Calculated properties

We ran r2SCAN meta-GGA on Ca<sub>2</sub>RuCu<sub>3</sub>O<sub>6</sub> (space group C2/m) and found that its mean distance from the Cu site to its 2 nearest neighbours is 1.810 Å.

When CsBiSSe (space group R3m) (under biaxial strain of -0.8% in the (0001) plane) is calculated with HSE06 hybrid DFT, the calculated band gap is 1.82 eV.

We ran HSE06 hybrid DFT on Sc<sub>2</sub>Te<sub>3</sub> (scandium(III) telluride) (space group Fddd) (pressure: 0.5 GPa) and found that its volume is 29.7 Å³/atom. In the lab, Sc2Te3 (Fddd) at ambient pressure shows a volume of 29.41 Å³/atom (298 K, diffraction).

When NbRuAl (space group Amm2) is calculated with PET-MAD-S 1.6 (machine-learned potential), the lowest optical phonon at the zone centre (negative if imaginary) is 40.48 cm⁻¹.